Computed values

orthorhombic lanthanum ferrite (space group Pnma)
functional: HSE06
formation energy: -2.73 eV per atom
lab value: formation enthalpy = -1351 kJ/mol (compiled experimental thermochemistry)

perovskite sodium manganese trifluoride
functional: LAK
formation energy: -3.11 eV per atom